Computed values

Task: estimate the DFT (r2SCAN) result for ScO [Pmmn].
Answer: Sc 3d orbital occupancy per atom 1.4, band center ε_3d − E_F of occupied Sc states -3.97 eV, O 2p orbital occupancy per atom 5.0 and band center ε_2p − E_F of occupied O states -6.24 eV

Q: What does DFT (r2SCAN) give for Y2CoPd [P4/mmm]?
A: The local magnetic moment on Y is -0.13 μB, the local magnetic moment on Co is 1.53 μB and the local magnetic moment on Pd is 0.04 μB.

Q: What does r²SCAN shifted to the HSE06 gap give for K3TeO3F3 [R3]?
A: The static index of refraction (electronic only) is 1.55, the ε_∞ is 2.40, the RI at 589 nm is 1.57, the long-wavelength refractive-index anisotropy is 0.017, the birefringence Δn at 589 nm is 0.018 and the ν_d is 50.

When Ba2Zn2B6O13 (P-1) is measured, the volume is 12.04 Å³/atom (300 K, diffraction).
Q: What does DFT (r2SCAN) give for Ba2Zn2B6O13 [P-1]?
A: The atomic volume is 12.2 Å³/atom.

Task: estimate the DFT (r2SCAN) result for Cs5Hg19 [I4/m].
Answer: computed fundamental gap including spin–orbit effects 0.00 eV

Task: estimate the r²SCAN+rVV10 result for C16H16CuN2O5 [P-1].
Answer: nearest-neighbour bond length d(H–O) 0.98 Å, nearest-neighbour bond length d(H–C) 1.08 Å, nearest-neighbour bond length d(C–O) 1.25 Å, C–C nearest-neighbor distance 1.33 Å, nearest-neighbour bond length d(N–C) 1.33 Å and nearest-neighbour bond length d(Cu–O) 1.95 Å

Q: What does DFT (r2SCAN) give for SrFeN2 [P-1]?
A: The heat of formation is -0.57 eV per atom.

Q: What does r²SCAN+rVV10 shifted to the HSE06 gap give for C18H14ClNO4 [P-1]?
A: The energy at which direct absorption first reaches 1 per micrometre is 4.28 eV, the computed excess of the optical onset over the energy gap is 0.07 eV, the energy at which direct absorption first reaches 10 per micrometre is 5.05 eV, the α at 589 nm (direct transitions only) is 0.00 per μm and the ideal solar cell efficiency for a 0.5 μm thick absorber with direct absorption only is 0.0 %.

Q: What does r²SCAN+rVV10 give for Rb3NaNp2Se6 [C2/m]?
A: The net magnetization is 0.00 μ_B/atom.

Task: estimate the DFT (r2SCAN) result for Sc3TiCo2 [Cmcm].
Answer: heat of formation -0.13 eV per atom

Task: estimate the DFT (r2SCAN) result for BaNi3Cu2 [P6/mmm].
Answer: fractional change in magnetic moment per fractional change in volume 1.91 and hydrostatic bulk modulus 104 GPa

Task: estimate the DFT (r2SCAN) result for UAu2Si2 [P4/nmm].
Answer: calculated density 12 g/cm3

Task: estimate the r²SCAN+rVV10 result for KPaPd2Sb2 [P-3m1].
Answer: principal component of the electric field gradient at the potassium site -0.69 ×10²¹ V/m², EFG asymmetry (K) 0.00, size of the K NMR quadrupolar coupling C_Q 1.01 MHz, highest pure quadrupole resonance frequency of potassium 0.505 MHz, principal component of the electric field gradient at the palladium site 10.1 ×10²¹ V/m² and EFG asymmetry (Pd) 0.00

Q: What does DFT (r2SCAN) give for Ca2Pt8Si [Amm2]?
A: The ε_2^inter(3 eV) is 13 and the ε_2^inter(5 eV) is 5.4.

Q: What does r²SCAN+rVV10 give for CaBi [P4/mmm]?
A: The nearest-neighbour bond length d(Ca–Bi) is 3.41 Å.

Q: What does DFT (r2SCAN) give for Na2LaHgF8 [P-1]?
A: The principal component of the electric field gradient at the sodium site is 0.57 ×10²¹ V/m², the EFG asymmetry (Na) is 0.51, the size of the Na NMR quadrupolar coupling C_Q is 1.44 MHz, the highest pure quadrupole resonance frequency of sodium is 0.750 MHz, the principal component of the electric field gradient at the lanthanum site is 12.3 ×10²¹ V/m² and the EFG asymmetry (La) is 0.38.